| crystal | symmetry | case | theory | remark | result | expt. |
|---|---|---|---|---|---|---|
| AgCo2MnN | #123 | - | DFT (PBEsol) | - | ΔH$_f$ -0.04 eV per atom | - |
| Sr2Fe2OS2Cl2 | I4/mmm | - | hybrid DFT (HSE06) | - | ΔH$_f$ -1.77 eV per atom | - |
| 3C-SiC | F-43m | - | DFT (r2SCAN) | - | cell volume per atom 10.3 Å³/atom | volume = 10.35 Å³/atom (diffraction) |
| stannite Cu2CdSnS4 | I-42m | - | hybrid DFT (HSE06) | - | ΔH$_f$ -0.55 eV per atom | - |
| monoclinic YBiO$_4$ | P2/c | - | hybrid DFT (HSE06) | - | ΔH$_f$ -2.02 eV per atom | - |
| orthorhombic Ta$_6$Cr$_2$FeCo$_3$ | Immm | - | SevenNet-l3i5 (machine-learned potential) | without LO-TO splitting | maximum zone-center phonon frequency (no LO-TO splitting) 200 cm-1 | - |
| tetragonal ZrNiCuSi$_2$ | I$\bar{4}$m2 | - | MACE-MPA-0 (machine-learned potential) | - | lowest ω$_{opt}$(Γ) (< 0 if imaginary) 125.9 cm-1 | - |
| orthorhombic ordered BaS$_{0.25}$Se$_{0.75}$ | Cmmm | (100)-plane biaxial strain: -1.2% | DFT (r2SCAN) | - | theoretical smallest valence-to-conduction band gap at the same k-point 2.357 eV | - |
| 1T-MoTe$_2$ | - | with the lattice vectors of VTe$_2$ | HSE12 | - | theoretical band-gap energy 0.00 eV | unstrained MoTe2 (2H, P63/mmc): band gap = 1.0 eV |
| cubic ZrFeRhGa | F$\bar{4}$3m | (001)-plane biaxial strain: -0.75% | MS-PBEl | - | cell volume per atom 14.5 Å³/atom | - |
| TaRu3 | P63/mmc | - | hybrid DFT (HSE06) | - | lowest ω$_{opt}$(Γ) (< 0 if imaginary) 68.24 cm-1 | - |
| Co4N | Pm-3m | -2% uniaxial strain along [111] | r2SCAN+SOC | - | density of states within about 0.2 eV of the Fermi energy 0.898 states/eV per atom; highest spin moment of any atom 2.081 Bohr magnetons; largest absolute orbital contribution to an atom's magnetic moment 0.084 Bohr magnetons | Co4N (Pm-3m): ordered moment = 1.75 μB (film, for Co, 17 K, polarised neutron reflectivity at 0.5 T) |